Simulation summary

optB86b-vdW run on Tl₂SrO₂ in R3̄m finished: theoretical band gap = 1.6 eV
DFT (r2SCAN) run on CsAu₂GaAl in P4/nmm finished: magnetic moment = 0.0 μB/atom
DFT (r2SCAN) run on NbOF2 in C2 finished: formation energy = -3.0 eV/atom
hybrid DFT (HSE06) run on Ba₂CaWO₆ in Fm3̄m finished: theoretical least direct gap = 4.37 eV, density = 6.67 g/cm³, energy above competing phases = -62 meV/atom [lab value: Ba2CaWO6 (I4/m): band gap = 3.6 eV (powder, diffuse reflectance)]
DFT (r2SCAN) run on CsNbWO6 in Ima2, no spin finished: formation energy = -2.7 eV/atom
DFT (r2SCAN) run on CaRhIn in Pnma finished: spin polarisation of the current, negative for the minority spin = 0.0 %, ratio of the highest to the lowest plasma frequency = 1.18
DFT (r2SCAN) run on Hf7Zn in Fmm2 finished: magnetic moment = 0.0 μB/atom
hybrid DFT (HSE06) run on Cs₃K₂ThP₃ in C2/m finished: theoretical band gap = 1.5 eV
r2SCAN, for the best-conducting or the mean polarisation run on Zr₂NiP₂ in P6₃/mmc (remark: above a zero of ε1 at 0.31 eV that is too damped to count) finished: energy of the lowest plasmon for the best-conducting or the mean polarisation = 19.42 eV
HSE06, on the structure from r2SCAN run on KScTe₂ in R3̄m finished: electronic permittivity in HSE06 = 6.46
DFT (r2SCAN) run on Cu2BeAl in Fm-3m finished: formation energy = -0.2 eV/atom
DFT (r2SCAN) run on Li₂TbTl in Fm3̄m, temperature: 300, doping: 20 (remark: 4f levels left out) finished: conductivity mass with 10²⁰ electrons per cm³ at 300 K = 0.36 mₑ, complexity factor with 10²⁰ electrons per cm³ at 300 K = 11.0, conductivity mass with 10²⁰ holes per cm³ at 300 K = 0.33 mₑ, complexity factor with 10²⁰ holes per cm³ at 300 K = 4.1
DFT (PBEsol) run on HfBH in R3̄m finished: volume = 9 Å³/atom
DFT (r2SCAN) run on FeMo₂S₄ in C2/c finished: volume = 16 Å³/atom [lab value: FeMo2S4 (Cc): volume = 16.37 Å³/atom (diffraction)]
r2SCAN+rVV10 run on Tl₂GeF₆ in P3̄m1 finished: volume = 15 Å³/atom
r2SCAN+rVV10 run on K2PtS2 in Immm finished: density = 4.74 g/cm³, energy above competing phases = -120 meV/atom, cohesive energy = 3.94 eV/atom
an independent-particle absorption spectrum (r2SCAN, shifted to HSE06's gap) run on Ge₂SeS in Pmc2₁ finished: electronic permittivity by independent particles = 10.17, long-wave birefringence by independent particles = 0.066, long-wave refractive index by independent particles = 3.19, spread of the onset of absorption between polarisations = 0.55 eV, theoretical height of the onset of absorption above the band gap = 0.65 eV
r2SCAN+rVV10 run on Ba₃GeO in Pm3̄m finished: magnetic moment = 0.0 μB/atom
DFT (r2SCAN) run on Hf₄N₅ in I4/m finished: magnetic moment = 0.0 μB/atom
rev-vdW-DF2 run on bulk Janus 2H-MoSeS finished: magnetic moment = 0.0 μB/atom
DFT (r2SCAN) run on HfZrN₂Se in P3̄m1 finished: theoretical least direct gap = 2.01 eV
DFT (r2SCAN) run on TaVN₂ in P6̄ (remark: the magnetic order is undecided) finished: largest atomic moment = 0.20 μB, magnetisation = 0.00 T, size of the spin polarisation at Fermi level = 0.0 %, lead of parallel spins over the best other order = -1 meV per magnetic atom
DFT (r2SCAN) run on Tl₃VO₄ in Imm2 finished: density-of-states mass of the electrons = 3.19 mₑ, electron mass in the lightest direction = 0.64 mₑ, electron mass in the heaviest direction = 6.53 mₑ, electrons' distance to the next band at their edge = 0.76 eV, density-of-states mass of the holes = 1.70 mₑ, hole mass in the lightest direction = 0.61 mₑ
r2SCAN+D4 run on VTe₄I in P1̄ finished: density-of-states mass of the electrons = 2.81 mₑ, electrons' least distance to the next band, among the states near their edge = 0.37 eV, electron mass in the lightest direction = 0.47 mₑ, electron mass in the heaviest direction = 3.48 mₑ, electrons' distance to the next band at their edge = 0.71 eV, density-of-states mass of the holes = 1.09 mₑ